DFT results

| Formula | Space group | System | Theory | Remark | Result | measured |
|---|---|---|---|---|---|---|
| tetragonal Rb2NbO3F | I4mm | - | LAK | - | harmonic average of the effective mass of holes over crystal directions 1.700 m₀ | - |
| FeNiCu2 | I-4m2 | - | DFT (r2SCAN) | - | magnetic moment 1.0 μ_B/atom | - |
| tetragonal TaV2Ge2 | P4/mbm | +2% [100] uniaxial strain | DFT (r2SCAN) | - | c-axis lattice parameter 3.277 Å; crystal density 9.573 g/cm^3; average nearest-neighbor distance ⟨dNN⟩ 2.542 Å; shortest center-to-vertex distance in the Ta coordination polyhedron 2.621 Å; longest center-to-vertex distance in the Ta coordination polyhedron 2.637 Å; mean lateral strain ε_lat -0.777 % | - |
| HfZr4Hg | P4/mmm | - | DFT (PBEsol) | - | heat of formation -0.1 eV atom⁻¹ | - |
| tetragonal Mg3NbAu4 | P4/mmm | - | MACE-MPA-0 (machine-learned potential) | - | heat of formation -0.4 eV atom⁻¹ | - |
| β-USi2 | P6/mmm | +1% biaxial strain in the (10-10) plane | MS-B86bl | - | density of states within about 0.2 eV of the Fermi energy 1.626 states/eV per atom; Fermi velocity averaged over the Fermi surface 1.881 10⁵ m/s; degree of spin polarisation around EF 47.38 %; maximum site-projected spin moment 1.602 Bohr magnetons; strain energy Es 1.468 meV/atom; average in-plane stress (tensile positive) 1.632 GPa | - |
| orthorhombic Co3PtCu3 | Imm2 | - | PET-OMat-S (machine-learned potential) | - | mean atomic volume 12 Å3/atom | - |
| orthorhombic PdPt2AgO6 | Cmmm | +2.4% equibiaxial strain in (001) | SOGGA | - | mean atomic volume 12 Å3/atom | - |
| trigonal TiSn2Pt2Se10 | P3m1 | +2.4% axial strain along [1-100] at fixed cross-section | rev-vdW-DF2 | - | strain energy Es 4.796 meV/atom; σ_uniaxial (tensile > 0) 2.786 GPa | - |
| tetragonal VMnAl2 | P4/mmm | - | DFT (PBEsol) | - | lattice constant a 2.689 Å; c-axis lattice parameter 7.384 Å; crystal density 4.971 g/cm^3; average nearest-neighbor distance ⟨dNN⟩ 2.606 Å | - |
| rock-salt NaCl | Fm-3m | +0.75% biaxial strain in the (110) plane | HSE06@PBE | - | calculated band gap 6.4 eV | unstrained NaCl (Fm-3m): band gap 8.97 eV |
| monoclinic KO3Cl | P21/m | - | PET-MAD-S 1.6 (machine-learned potential) | - | mean atomic volume 17 Å3/atom | volume 17.05 Å³/atom (diffraction) |
| orthorhombic ordered ZrNBr0.5I0.5 | Pmm2 | - | r2SCAN+D3(BJ) | - | G_Hill 29.08 GPa; Young's modulus E in the Hill approximation 70.86 GPa; Voigt-Reuss-Hill Poisson ratio ν_VRH 0.218 | - |
| Al2Te5 | C2/m | - | hybrid DFT (HSE06) | doubtful: it includes the strain energy of another functional's geometry | heat of formation -0.1 eV atom⁻¹ | - |
| orthorhombic Sr4Ru2CoNiSi4 | Fmm2 | - | DFT (r2SCAN) | - | mean atomic volume 24 Å3/atom | - |
| orthorhombic MgRuIn | Amm2 | -2.4% equibiaxial strain in (001) | DFT (r2SCAN) | - | longest center-to-vertex distance in the In coordination polyhedron 3.566 Å; strain along the (001) plane normal 1.830 % | - |
| rhombohedral RbLaS2 | R-3m | - | DFT (r2SCAN) | - | bulk modulus B 40 GPa | - |
| monoclinic TlTaO4 | P2/c | - | hybrid DFT (HSE06) | - | calculated minimum direct band gap 3.866 eV; harmonic average of the effective mass of holes over crystal directions 0.917 m₀ | - |
| C2N2S3 | Pnma | at 4 GPa | HSE06+D3 | - | calculated band gap 3.4 eV | - |
| cubic ScTa3 | Fm-3m | - | hybrid DFT (HSE06) | - | calculated band gap 0.0 eV | - |
| tetragonal Ta2Si | I4/mcm | - | SG4 | - | mean atomic volume 16 Å3/atom | - |
| orthorhombic MnAl2Ge | Cmcm | FM ordering | DFT (LDA) | doubtful | heat of formation -0.2 eV atom⁻¹ | - |
| rhombohedral CaPt4In2Sn | R-3m | - | hybrid DFT (HSE06) | - | calculated band gap 0.0 eV | - |
| ScAl4N5 | Immm | -2.4% biaxial strain in the (001) plane | DFT (PBEsol) | doubtful: two programs disagree under PBEsol | strain energy Es 20.43 meV/atom | - |